{"formula": "ordered W0.8Mo0.2N", "sg": "P-6m2", "case": "C_N defect (site 1 of 3), 1 in every 20 substituted", "xc": "r2SCAN", "remark": "doubtful: the cells may differ in a second way, such as a distortion that only some of them made, so their differences needn't come from the stated change", "density of states within about 0.4 eV of the Fermi level [states/eV per atom]": 0.495}
{"formula": "wurtzite ZnTe", "sg": "P63mc", "case": "(11-20) surface, 8.7 Å film", "xc": "HSE06", "theoretical smallest direct gap [eV]": 2.858, "experiment": "ZnTe (P63mc): optical gap = 3.13 eV (nanostructure, 1.5 nm, (11-20) face, UV-Vis absorption)"}